DFT results

ScBiO₂Te (I4mm, #107), -2% biaxial strain in the (110) plane by GW (G₀W₀@PBE) → calculated band gap Eg 1.56 eV
CdIn₂Te₄ (I4̄, #82), on the lattice of CdGa2Te4 by DFT-LDA → calculated band gap Eg 0.65 eV [lab value: unstrained CdIn2Te4 (I-4): band gap 1.15 eV (293 K, indirect, unpolarized, optical absorption)]
Ga2AlN3 (Cc), -1% biaxial strain in the (001) plane by vdW-DF-cx → calculated band gap Eg 2.46 eV [lab value: Ga2AlN3 (alloy, P63mc): band gap 4.09 eV (film, photoluminescence peak)]
CdZn₂O₃ (Cmc2₁, #36) by HSE06@PBE → calculated band gap Eg 1.75 eV